{"formula": "In2Ga3N5", "sg": "Imm2", "xc": "PET-MAD-S 1.6 (machine-learned potential)", "remark": "without LO-TO splitting", "highest-frequency Γ mode without LO–TO splitting [cm⁻¹]": 677}
{"formula": "Mg2AgAlSe4", "sg": "I-42m", "xc": "DFT (r2SCAN)", "remark": "without LO-TO splitting", "highest-frequency Γ mode without LO–TO splitting [cm⁻¹]": 357}
{"formula": "LuScIn4S8", "sg": "C2/m", "xc": "PET-OMAD-S (machine-learned potential)", "remark": "without LO-TO splitting", "highest-frequency Γ mode without LO–TO splitting [cm⁻¹]": 287}
{"formula": "Mo2IrSi3", "sg": "P4/mmm", "xc": "PET-OMat-S (machine-learned potential)", "remark": "without LO-TO splitting", "highest-frequency Γ mode without LO–TO splitting [cm⁻¹]": 334}
{"formula": "GaAlAsSb", "sg": "P3m1", "xc": "DFT (r2SCAN)", "remark": "without LO-TO splitting", "highest-frequency Γ mode without LO–TO splitting [cm⁻¹]": 360}
{"formula": "TiIrCoGe", "sg": "I-4m2", "case": "+1% uniaxial strain along [001]", "xc": "DFT (PBEsol)", "remark": "without LO-TO splitting", "highest-frequency Γ mode without LO–TO splitting [cm⁻¹]": 296}
{"formula": "CdSiP2", "sg": "I-42d", "case": "-1% biaxial strain in the (001) plane", "xc": "DFT (PBEsol)", "remark": "without LO-TO splitting", "highest-frequency Γ mode without LO–TO splitting [cm⁻¹]": 481}
{"formula": "Ge3Sn3C2", "sg": "R3m", "xc": "DFT (PBEsol)", "remark": "without LO-TO splitting", "highest-frequency Γ mode without LO–TO splitting [cm⁻¹]": 728}
{"formula": "Ba3In2O5Se", "sg": "P4/mmm", "xc": "SevenNet-0 (machine-learned potential)", "remark": "without LO-TO splitting", "highest-frequency Γ mode without LO–TO splitting [cm⁻¹]": 625}
{"formula": "Ti2Mo2S5Te3", "sg": "P3m1", "case": "+0.75% uniaxial strain along [1-100]", "xc": "rVV10", "remark": "without LO-TO splitting", "highest-frequency Γ mode without LO–TO splitting [cm⁻¹]": 404}
{"formula": "2H-TaS2", "sg": "P63/mmc", "case": "+3% biaxial strain in the (0001) plane, other dimensions held", "xc": "HSE06+D3(BJ)", "remark": "without LO-TO splitting", "highest-frequency Γ mode without LO–TO splitting [cm⁻¹]": 413, "lab value": "unstrained TaS2 (2H, P63/mmc): highest zone-centre phonon 400 cm⁻¹ (Raman spectroscopy)"}
{"formula": "Ga4Te3Se", "sg": "Pm", "case": "+4.5% shear strain between [100] and [010]", "xc": "r2SCAN+D3(BJ)", "remark": "without LO-TO splitting", "highest-frequency Γ mode without LO–TO splitting [cm⁻¹]": 291}